| formula | space group | case | method | remark | result | expt. |
|---|---|---|---|---|---|---|
| La₂RuSe | R3̄m | - | r2SCAN | - | ΔHf -1.11 eV per atom | - |
| YAlN2 | P3m1 | - | MACE-MPA-0 (machine-learned potential) | - | G_VRH 31.01 GPa; modulus of elasticity (Hill average) 85.90 GPa; elastic constant C11 175.5 GPa; elastic constant C12 85.25 GPa; elastic constant C13 97.16 GPa; elastic constant C33 221.8 GPa | - |
| ZnZr₃N | Pmmm | - | MACE-MPA-0 (machine-learned potential) | - | volume per atom 17.7 Å3/atom | - |
| Ag₂ZnSiS₂TeSe | P1 | - | HSE06 | - | mass density 5.039 g/cm^3; average nearest-neighbor distance 2.344 Å; lattice parameter along the a axis 5.557 Å; cell parameter along the b axis 5.545 Å; length of lattice vector c 7.296 Å; avg. distance from Te to its 4 NNs 2.687 Å | - |
| TlGaSSe | P6₃mc | - | PET-MAD-S 1.6+D3(BJ) (machine-learned potential) | - | volume per atom 25.9 Å3/atom | - |
| B₃NP₂ | Imm2 | - | PBEsol | doubtful | mean electronic dielectric constant ε∞ 8.636; directionally averaged long-wavelength refractive index 2.939 | - |
| CaH₂ (calcium hydride) | P4₂/mnm | - | LDA | - | total-energy difference E − E_Pnma 185.9 meV per atom | - |
| Mg3Pb4S7 | R-3m | - | PBEsol | - | elastic constant C33 113.7 GPa; elastic constant C44 48.79 GPa; Poisson's ratio νH in the Hill approximation 0.276; aggregate compressional wave velocity VP 4.287 km s⁻¹; polycrystalline shear wave velocity 2.385 km s⁻¹; Debye temperature from elastic constants 281.8 K | - |
| NbCoSi | F4̄3m | - | AM05 | - | ΔHf -0.72 eV per atom | - |
| ordered Mg₀.₅Zn₀.₅O | C2/m | at 2.5 GPa | rigid-ion Morse (force field) | - | volume per atom 9.2 Å3/atom | - |
| NaScOsH₆ | F4̄3m | at 8 GPa | r2SCAN | - | computed Eg 3.33 eV | - |
| Sr₂ZnBiAs | Cmc2₁ | - | HSE06 | - | computed smallest direct gap 0.835 eV | - |
| K₄SnGeSe₂Te₂ | Pm | - | PBEsol | without LO-TO splitting | maximum zone-center phonon frequency (no LO-TO splitting) 247 1/cm | - |
| cubic Sr2Si | Fm-3m | - | PBEsol | - | volume per atom 35.6 Å3/atom | Sr2Si (Pnma): volume 33.35 Å³/atom (diffraction) |
| Ga₄AlP₂As₃ | R3m | - | AK13 | - | CBM effective mass 0.17 m0 | - |
| HfTa₂Al₄ | I4/mmm | - | r2SCAN | doubtful: the average over energy may be far from the value at the Fermi level itself, and can even change the other way | density of states within about 0.2 eV of the Fermi energy 0.301 states/eV per atom | - |
| Na3WO3F3 | R3 | +1.2% uniaxial strain along [0001] | r2SCAN | without LO-TO splitting | maximum zone-center phonon frequency (no LO-TO splitting) 934 1/cm | - |
| ScMg3 | P63/mmc | - | OFR2 | - | density of states within about 0.2 eV of the Fermi energy 0.896 states/eV per atom | - |
| SiGe | Amm2 | +4.5% shear strain between [100] and [001] | HSE06 | - | computed smallest direct gap 0.947 eV; strain energy 10.17 meV per atom; shear component of the stress tensor 3.380 GPa | - |
| Nb3Mo3AgAl | R3 | - | r2SCAN | doubtful | ρph(300 K) in the ab plane 174.9 μΩ·cm; phonon resistivity ρph parallel to c at T = 300 K 141.5 μΩ·cm; electron-phonon coupling constant λ 1.250; mean free path of electrons at 300 K 1.002 nm | - |
| WCu₅ | P6̄2m | - | PET-OMAD-S (machine-learned potential) | - | lowest zone-centre optic mode frequency (negative when imaginary) 104.3 1/cm | - |
| AgAlP2Se5S | P1 | - | BEEF-vdW | - | computed smallest direct gap 1.423 eV | - |
| Ti₇Ge | Pm3̄ | - | LDA | - | density of states within about 0.2 eV of the Fermi energy 1.701 states/eV per atom | - |
| RuCoNiAl3 | P4mm | - | HSE06 | - | density of states within about 0.2 eV of the Fermi energy 0.197 states/eV per atom; G_VRH 126.4 GPa; modulus of elasticity (Hill average) 311.5 GPa; elastic constant C11 349.5 GPa; elastic constant C12 117.9 GPa; elastic constant C13 109.4 GPa | - |